Simulation summary

LaIr5Al2 (I4/mmm), on the lattice of LaPt5Al2
functional: DFT (LDA)
calculated band gap: 0.00 eV

epsilon-InSe
functional: DFT (LDA)
calculated band gap: 0.17 eV
experiment: band gap 1.31 eV (4 K, near-band-edge photoluminescence peak)

ordered ScSb0.2As0.8 (Immm)
functional: DFT-HSE06
calculated band gap: 0.00 eV

CsAgCdO2 (C2/m)
functional: r2SCAN+rVV10
calculated band gap: 1.40 eV

Sr3Ti2ZrO9 (P-3m1), -1.2% biaxial strain in the (0001) plane
functional: DFT-HSE06
calculated band gap: 3.73 eV

Cu2Ga2SeSTe2 (C2)
functional: HISS
calculated band gap: 1.82 eV

ordered PbHf0.5Zr0.5O3 (R3)
functional: optB88-vdW
calculated band gap: 2.85 eV

Ga4As2BiP (I-4)
functional: DFT-r2SCAN
calculated band gap: 0.36 eV

intermetallic PdAuIn (Imma)
functional: DFT-HSE06
calculated band gap: 0.00 eV

beta-cristobalite SiO2 (I-42d)
functional: mBEEF
calculated band gap: 6.39 eV
experiment: SiO2 (α-quartz, P3121): band gap 8.9 eV

KGaPH (P3m1)
functional: DFT (LDA)
calculated band gap: 1.82 eV

zinc blende BeTe, +1.5% (111) biaxial strain, out-of-plane dimension fixed
functional: DD-PBE0
calculated band gap: 2.73 eV
experiment: unstrained BeTe (zincblende, F-43m): band gap 2.7 eV

sodium lanthanum ruthenium hydride (NaLaRuH6) (F-43m)
functional: evGW0@r2SCAN
calculated band gap: 3.89 eV

Ta3MoSi2C2 (P3m1)
functional: r2SCAN+SOC
calculated band gap: 0.00 eV

Ca5B3O9F (Cm)
functional: DFT-HSE06
calculated band gap: 6.05 eV

intermetallic ScNi5 (Cmmm)
functional: DFT-HSE06
calculated band gap: 0.00 eV

Sr3Zn2O5 (Immm)
functional: DFT-HSE06
calculated band gap: 1.55 eV

TiSi3C4 (Pmm2), +0.5% biaxial strain parallel to (001)
functional: DD-r2SCANH
calculated band gap: 2.28 eV

NaHF2 (Pnnm)
functional: DFT-HSE06
calculated band gap: 9.50 eV

copper yttrium telluride (CuYTe2) (R3m)
functional: DFT-HSE06
calculated band gap: 1.01 eV
experiment: CuYTe2 (low-temperature trigonal, P-3m1): band gap 0.6 eV (ceramic)

TiRhAs (F-43m), -1% uniaxial strain along [111]
functional: GW (G0W0 from HSE06)
calculated band gap: 1.36 eV

intermetallic Ta5Cr (C2/m), uniaxially strained by -2% along [001]
functional: DFT-HSE06
calculated band gap: 0.00 eV

ZnHfN2 (P3m1), at 5 GPa
functional: B1WC
calculated band gap: 3.37 eV

SnSi7 (P-4m2), on the lattice of GeSi7
functional: LAK
calculated band gap: 0.63 eV

ordered In0.75Al0.25P0.75As0.25 (Cm)
functional: HISS
calculated band gap: 2.04 eV

intermetallic Co3NiCu8 (P-3m1)
functional: DFT (LDA)
calculated band gap: 0.00 eV

Co4PtAl5 (P4/mmm)
functional: r2SCAN-L
calculated band gap: 0.00 eV

tetragonal scheelite BiVO4 (I41/a), +3% biaxial strain in the (110) plane, other dimensions held
functional: DFT-PBEsol
calculated band gap: 2.19 eV

Zr3PtS4Se2Te2 (P1)
functional: DFT (LDA)
remark: doubtful: the gap is so narrow that the bands may be crossed or inverted
calculated band gap: 0.14 eV

LiNaSO4 (I-4)
functional: DD-RSH-CAM
calculated band gap: 11.19 eV

CdZn4SSe4 (Imm2)
functional: DFT-HSE06
calculated band gap: 2.32 eV

Ga4N3As (P3m1), -1.5% biaxial strain parallel to (10-10)
functional: DFT-r2SCAN
calculated band gap: 0.00 eV